3C-SiC (F-43m), -1% biaxial strain in the (111) plane / PET-OMat-S (machine-learned potential) / atomic volume: 10.3 Å^3/atom; vs expt.: unstrained SiC (F-43m): volume = 10.35 Å³/atom (diffraction)
Co₃MnLi₂O₈ (R3m) / PBE / atomic volume: 9.4 Å^3/atom